Simulation summary

When clinoferrosilite (ferrous metasilicate) is calculated with r2SCAN+rVV10, the volume per atom is 10.8 Å³ per atom. Experiment gives FeSiO3 (Pbca) a volume of 10.94 Å³/atom (297 K, diffraction).

When GaBAs₂ (I4̄2d, No. 122) is calculated with DFT (r2SCAN), the volume per atom is 17.7 Å³ per atom.

We ran DFT (r2SCAN) on Ti2GeWN6 (Pna21) and found that its total magnetic moment per atom is 0.00 Bohr magnetons per atom.

When BaSm₂Mn₂Sb₄ (I4̄2d, No. 122) is calculated with DFT (r2SCAN) (remark: 4f moments left out), the site magnetic moment (max.) is 4.27 Bohr magnetons, the saturation magnetisation μ_0M_s is 0.00 T and the FM stabilisation energy against the most favourable competing order is -42 meV per magnetic atom.